First-principles data

We ran r2SCAN on SrRuO3 (P63mc) (at 10 GPa) and found that its V/N is 12 Å3/atom. Experimentally, SrRuO3 (Pnma) at ambient pressure has a volume of 12.08 Å³/atom (diffraction).
We ran HSE06+D3(BJ) on C₈H₁₀P₂ (P2₁/c) and found that its calculated bandgap is 4.5 eV.
When Ga₇P₄As₃ (R3m) is calculated with HSE06, the calculated E_g^dir is 1.839 eV.
We ran HSE06 on Ti6In2O (Fm-3m) and found that its calculated bandgap is 0.4 eV.
We ran r2SCAN+SOC on Hf2Se (P63/mmc) and found that its enthalpy of formation is -0.9 eV/atom.
We ran r2SCAN on Ta2B (I4/mcm) (+1.5% biaxial strain in the (001) plane) and found that its calculated bandgap is 0.0 eV. In experiments on unstrained Ta2B (C16 (Al2Cu type), I4/mcm), the band gap is 0 eV (a metal, no gap).
We ran r2SCAN+D3(BJ) on S₂As₂O₉ (P2₁/c) (pressurized to 1.5 GPa) (remark: doubtful: the result may have an error that comes from the set-up or the analysis) and found that its electron effective mass is 1.68 m_e.
When In4AlN3As2 (Cm) is calculated with PET-OMAD-S (machine-learned potential), the enthalpy of formation is -0.1 eV/atom.
When Ti₄N₅ (I4/m) (+1.8% shear deformation between [110] and [001]) is calculated with PBEsol, the power reflection coefficient at 589 nm is 40.52 %, the refractive index at 589 nm is 3.075, the 589 nm extinction coefficient is 2.018, the refractive index at 193 nm is 2.086 and the 193 nm extinction coefficient is 2.076.
When RhNi₃Al₄ (P4/mmm) is calculated with HSE06, the B_0 is 181 GPa.
We ran MACE-MPA-0 (machine-learned potential) on InGaTe₃ (P6₃/mmc) and found that its enthalpy of formation is -0.1 eV/atom.
When VCrGaC (P3̄m1) is calculated with PBEsol, the mass density is 6.866 g/cc, the average nearest-neighbor distance is 2.132 Å, the lattice parameter along the a axis is 2.871 Å, the cell length c is 12.52 Å and the mean bond length between the Cr site and its 3 nearest neighbours is 1.954 Å.
We ran PBEsol on CoPdInSb (Pmn2₁) and found that its enthalpy of formation is -0.2 eV/atom.
When Ba2InP2 (Cmc21) is calculated with PBEsol, the V/N is 31 Å3/atom.
When Te3Se4 (C2/m) (at 3 GPa) is calculated with PBEsol+D3, the electronic DOS in a window of about ±0.2 eV centered on the Fermi energy is 0.204 states/eV per atom.
We ran HSE12s on Fe₂CoMn₃ (P2/m) (pressurized to 12 GPa) and found that its calculated bandgap is 0.0 eV.
We ran r2SCAN on Ta₆CrOsRu₄ (Immm) (pressurized to 1.5 GPa) and found that its calculated bandgap is 0.0 eV.
We ran r2SCAN+D3(BJ) on HfZrTaSe6 (R3) and found that its electronic DOS in a window of about ±0.2 eV centered on the Fermi energy is 0.404 states/eV per atom.
When SrGe₃Te₄ (Pm) (at the lattice parameters of BaGe₃Te₄) is calculated with evGW0@r2SCAN, the E_onset (α = 10 μm⁻¹) is 1.503 eV, the power reflection coefficient at 589 nm is 43.32 %, the refractive index at 589 nm is 4.328, the 589 nm extinction coefficient is 1.469, the refractive index at 193 nm is 1.118 and the 193 nm extinction coefficient is 2.023.
We ran PBEsol on Ti₂Co₃Al (P4/mmm) and found that its stiffness matrix element C13 is 138.7 GPa, its stiffness matrix element C33 is 273.0 GPa, its stiffness matrix element C44 is 88.21 GPa, its maximum spin magnetic moment on a single atom is 0.848 μB, its E_MCA (positive: easy axis, negative: easy plane) is -0.002 meV atom⁻¹ and its uniaxial magnetocrystalline anisotropy constant K_u (positive for easy axis) is -0.030 MJ/m³.
When Mg₂PbH₆ (P3̄1m) is calculated with r2SCAN, the enthalpy of formation is 0.0 eV/atom.
When FeCu₃C₆N₆ (P3̄1m) is calculated with WC (remark: doubtful: it includes the strain energy of another functional's geometry), the enthalpy of formation is 0.4 eV/atom.
When Cr3Ni (Pm-3n) (+1% biaxial strain in the (001) plane) is calculated with r2SCAN, the electronic DOS in a window of about ±0.2 eV centered on the Fermi energy is 1.423 states/eV per atom, the strain-induced change in total energy is 3.675 meV atom⁻¹ and the mean in-plane stress σ_∥ (positive = tensile) is 5.241 GPa.
We ran vdW-DF-C09 on SrY2Cl8 (P4/mmm) and found that its enthalpy of formation is -2.6 eV/atom.
We ran MACE-MPA-0 (machine-learned potential) on Ru₄Co₅Ni (P6̄m2) and found that its frequency of the lowest Γ-point optical mode (negative values denote imaginary frequencies) is 41.68 cm^-1.
We ran PBEsol on ordered Mg₀.₂Zn₀.₈S₀.₆Se₀.₄ (R3m) and found that its calculated bandgap is 1.4 eV.
When gamma-Si₃N₄ ((111) biaxial strain, ε_∥ = +3%, ε_⊥ = 0) is calculated with TM, the 50th-percentile optical transition energy is 9.592 eV, the strain-induced change in total energy is 36.20 meV atom⁻¹ and the mean in-plane stress σ_∥ (positive = tensile) is 22.28 GPa.
We ran HSE06 on ThCuPO (P4/nmm) ((110) biaxial strain, ε_∥ = +2%, ε_⊥ = 0) and found that its calculated bandgap is 0.0 eV.
We ran PET-MAD-S 1.6 (machine-learned potential) on ordered GeS₀.₂₅Se₀.₂₅Te₀.₅ (R3m) (R3m configuration, 30% heteroatomic pairs) and found that its stiffness matrix element C44 is 31.97 GPa, its highest Γ-point phonon frequency of the simulation cell is 247.2 cm^-1, its energy relative to the R3m ordering with 20% unlike pairs is 0.118 meV atom⁻¹, its Poisson's ratio from the Hill-averaged bulk and shear moduli is 0.209, its longitudinal wave speed c_L in a polycrystal is 3.333 km s⁻¹ and its v_t (polycrystal) is 2.020 km s⁻¹.
We ran OFR2 on WSi (P2₁3) and found that its enthalpy of formation is -0.2 eV/atom.
When Ir4Bi4TeS3 (R3) is calculated with HSE06, the enthalpy of formation is -0.4 eV/atom.
We ran PBEsol on KCdCrBr₆ (P312) ((0001) biaxial strain, ε_∥ = +1%, ε_⊥ = 0) and found that its magnetic moment is 0.3 μB/atom.